Benchmark for C6H8MnN8O4 (Pnnm)

### Volume
| source | value | notes |
|---|---|---|
| r2SCAN+rVV10 | 10.47 Å³/atom | calculated |
| experiment | 10.92 Å³/atom | 293 K, diffraction |